First-principles data

When 10H-SiC in P3m1 (-0.5% uniaxial strain along [0001]) is calculated with DFT-HSE06, the computed smallest direct gap is 4.155 eV. As measured, unstrained SiC (3C, F-43m) has a smallest direct gap of 6.0 eV (298 K).
We ran HSEsol on MgO2 in Cmcm and found that its computed smallest direct gap is 4.821 eV. In the lab, MgO2 (Pa-3) shows an optical gap of 4.41 eV (nanostructure, UV-Vis absorption).
When CsPbCO3F in P-6m2 (+1.5% biaxial strain in the (0001) plane, other dimensions held) is calculated with SCAN, the computed smallest direct gap is 3.894 eV.
We ran vdW-DF-C09 on Sc2InGaN4 in P3m1 and found that its computed smallest direct gap is 1.429 eV.